Calculations on cubic perovskite BaZrO3 with MACE-MPA-0 (machine-learned potential) yield a mean atomic volume of 15.4 Å³ per atom. Experiment gives it a volume of 14.73 Å³/atom (diffraction).

Calculations on hexagonal ordered W0.5Mo0.5O2 (P-6m2) (-1% isotropic strain within the (0001) plane) with PET-OMat-S+D3(BJ) (machine-learned potential) yield a mean atomic volume of 11.4 Å³ per atom.

Calculations on anti-CdCl2-type Cs2O (R-3m) (-1.2% biaxial strain in the (0001) plane) with DFT-LDA yield a mean atomic volume of 30.2 Å³ per atom. As measured, unstrained Cs2O (R-3m) has a volume of 33.10 Å³/atom (diffraction).

Calculations on orthorhombic tantalum oxide (Ta2O5) (Cmmm) (+2% strain applied along the [010] axis) with CHGNet 0.3.0 (machine-learned potential) yield a mean atomic volume of 14.2 Å³ per atom. Measurements on unstrained Ta2O5 (Pmmm) find a volume of 12.73 Å³/atom (diffraction).

With DFT (PBEsol), we obtain for tetragonal Nb2WCN2 (I4mm) a mean atomic volume of 10.5 Å³ per atom.

With DFT (PBE), we obtain for cubic lithium iodide (LiI) (Fm-3m) (at a pressure of 3 GPa) a mean atomic volume of 24.3 Å³ per atom. When LiI (Fm-3m) at ambient pressure is measured, the volume is 27.00 Å³/atom (diffraction).

Calculations on tetragonal intermetallic HfNbNi2 (P4/mmm) (at a pressure of 3 GPa) with DFT (PBE) yield a mean atomic volume of 15.0 Å³ per atom.

With DFT (PBEsol), we obtain for HfNb7N8 (Cmmm) a mean atomic volume of 10.6 Å³ per atom.

With DFT-LDA, we obtain for ZrN (P63/mmc) (-0.75% uniaxial strain along [11-20]) a mean atomic volume of 11.6 Å³ per atom. In experiments on unstrained ZrN (Fm-3m), the volume is 11.99 Å³/atom (diffraction).

With SevenNet-0 (machine-learned potential), we obtain for monoclinic GeSiN2O (P21) (+1.5% isotropic strain within the (100) plane) a mean atomic volume of 13.5 Å³ per atom.

With optB88-vdW, we obtain for SnSiO4 (P-3m1) a mean atomic volume of 22.9 Å³ per atom.

With DFT (PBEsol), we obtain for orthorhombic silver copper selenide (AgCuSe) (Cmcm) (at a pressure of 20 GPa) a mean atomic volume of 14.1 Å³ per atom. Measurements on AgCuSe (Pmmn) at ambient pressure find a volume of 17.57 Å³/atom (diffraction).

Calculations on CdZn2S3 (P3m1) with DFT (PBEsol) yield a mean atomic volume of 20.9 Å³ per atom.

With DFT (PBEsol), we obtain for tetragonal strontium titanium niobium oxide (Sr2TiNbO6) (P4/mmm) (-1.6% strain applied along the [001] axis) a mean atomic volume of 12.3 Å³ per atom.

With PET-OMat-S (machine-learned potential), we obtain for orthorhombic C2Si3 (Imm2) (remark: doubtful: it relaxed to a cell whose proportions differ from the given one's by over 8%) a mean atomic volume of 12.2 Å³ per atom.

With PET-OMat-S (machine-learned potential), we obtain for monoclinic sodium chromium tungsten sulfide (NaCrWS4) (P2/m) a mean atomic volume of 20.2 Å³ per atom.